LiNbO3-type zinc metastannate (R3c), +4.5% uniaxial strain parallel to [1-100] by DD-r2SCANH => calculated smallest valence-to-conduction band gap at the same k-point 3.850 eV [experimental value: unstrained ZnSnO3 (R3c): band gap 3.4 eV]
Sn2HfGeN4 (Cm) by DD-RSH-CAM => calculated smallest valence-to-conduction band gap at the same k-point 2.347 eV
Sc₆WO₁₂ (R-3), sheared by +5.4% between the [1-100] and [0001] axes by TPSSh => calculated smallest valence-to-conduction band gap at the same k-point 4.333 eV
Cu2ZnSiS2Se2 (Fmm2) by TASK => calculated smallest valence-to-conduction band gap at the same k-point 1.851 eV
SrCaS₂O₈ (R-3) by r2SCAN-L => calculated smallest valence-to-conduction band gap at the same k-point 6.453 eV
CsZnGaF₆ (P312), same cell size and shape as CsZnAlF₆ by HSE06 => calculated smallest valence-to-conduction band gap at the same k-point 7.540 eV
NaAu (Fm-3m) by HSE06 => calculated smallest valence-to-conduction band gap at the same k-point 2.065 eV
KN3 (R-3m) by PBEsol => calculated smallest valence-to-conduction band gap at the same k-point 4.554 eV
GaAl₂B₂N₅ (Imm2) by revTPSS => calculated smallest valence-to-conduction band gap at the same k-point 2.789 eV
Li₂HgSiTe₄ (I-42m) by HSE06 => calculated smallest valence-to-conduction band gap at the same k-point 1.612 eV
KMg₃ZnPAs₂ (Pmm2) by r2SCAN => calculated smallest valence-to-conduction band gap at the same k-point 1.557 eV
β-gallium(II) sulfide, starting from the P63/mmc structure by HSE06+D3(BJ) => calculated smallest valence-to-conduction band gap at the same k-point 2.779 eV [experimental value: smallest direct gap 3.05 eV (hexagonal)]
cristobalite-type aluminum phosphate (I-4), -3% biaxial strain in (001), no Poisson relaxation by B1WC => calculated smallest valence-to-conduction band gap at the same k-point 7.691 eV, elastic strain energy 4.533 meV/atom, average in-plane stress (tensile positive) -1.248 GPa
Zn₃S₂Se (P-4m2) by LDA => calculated smallest valence-to-conduction band gap at the same k-point 1.471 eV
BeMg₃S₄ (I-42m) by HSE06 => calculated smallest valence-to-conduction band gap at the same k-point 4.510 eV
2H-tin disulfide (P-3m1), ε_biax = -4.5% in the (0001) plane by HSE06+D3(BJ) => calculated smallest valence-to-conduction band gap at the same k-point 2.792 eV [experimental value: unstrained SnS2 (P-3m1): smallest direct gap 2.88 eV (optical measurement)]
platinum(II) sulfide (PtS) (P4₂/mmc) by B1WC => calculated smallest valence-to-conduction band gap at the same k-point 1.610 eV [experimental value: band gap 0.64 eV (tetragonal, B17, polycrystal, thermal gap, p-type)]
InGa2As3 (Imm2) by HSE06 => calculated smallest valence-to-conduction band gap at the same k-point 0.718 eV
AgLaO2 (R-3m) by DSH => calculated smallest valence-to-conduction band gap at the same k-point 5.534 eV
Sr₂AgO₂Cl (R-3m) by GW (G0W0@r2SCAN) => calculated smallest valence-to-conduction band gap at the same k-point 4.641 eV
aluminum sulfide (Al₂S₃) (C2/m) by HSE06 => calculated smallest valence-to-conduction band gap at the same k-point 2.740 eV [experimental value: Al2S3 (α, P61): band gap 4.1 eV (300 K)]
CdP2 (Pna21), +2.4% biaxial strain in the (001) plane by r2SCAN => calculated smallest valence-to-conduction band gap at the same k-point 1.972 eV [experimental value: unstrained CdP2 (P43212): band gap 2.06 eV (single crystal, 300 K)]
rutile germanium dioxide, -1% uniaxial strain parallel to [110] by HSE06 => calculated smallest valence-to-conduction band gap at the same k-point 3.843 eV [experimental value: unstrained GeO2 (rutile, P42/mnm): band gap 4.68 eV]
SnSi2 (I-4m2), at 4 GPa by PBEsol (remark: doubtful: the gap is so narrow that the bands may be crossed or inverted) => calculated smallest valence-to-conduction band gap at the same k-point 0.182 eV